Computed values

compound & space group & theory & compression modulus [GPa] & measured \\
\hline
FePO₄ & #61 & r2SCAN+U & 7 & FePO4 (P3121): bulk modulus = 24.2 GPa (high-pressure neutron powder diffraction) \\
Mg₃NpN₄ & #13 & r2SCAN & 152 & - \\
Ho2Ge2O7 & Fd-3m & r2SCAN & 223 & - \\
SrLa₄Si₃O₁₃ & #147 & r2SCAN & 124 & - \\
La₉Ni₅O₁₉ & #42 & r2SCAN & 133 & - \\
PbSb₂Te₄ & #166 & r2SCAN+rVV10 & 33 & - \\
Al₂AsSe & #123 & r2SCAN & 83 & - \\
MgHf3O & Cmcm & r2SCAN & 118 & - \\
Ba₈CaZn₇As₈F₈ & #119 & PBEsol & 52 & - \\
SrPd3Bi2 & C2/m & r2SCAN & 80 & - \\
NaAlTi₃O₈ & #8 & r2SCAN & 194 & - \\
ZnNi₈Co₃(PO₄)₈ & #1 & r2SCAN+U & 109 & - \\
rock-salt YBi & Fm-3m & r2SCAN+rVV10 & 60 & - \\
LuScN₂ & #166 & r2SCAN & 198 & - \\
CeCoSi & P4/nmm & r2SCAN & 72 & - \\
Sc₅Al & #63 & r2SCAN & 63 & - \\
MnFe₃Al₄ & #123 & r2SCAN & 130 & - \\
Cd2V2O7 & Fd-3m & r2SCAN & 196 & - \\
CaZn₂F₆ & #60 & r2SCAN+rVV10 & 93 & - \\
ReTe₂ & #2 & r2SCAN+rVV10 & 44 & - \\
AgCrP₂Se₆ & #15 & r2SCAN+rVV10 & 31 & - \\
CsLaCdSe₃ & #63 & r2SCAN+rVV10 & 24 & - \\
pyrochlore Lu₂Hf₂O₇ & - & r2SCAN+rVV10 & 192 & - \\
AuSbTe & #15 & r2SCAN+rVV10 & 38 & - \\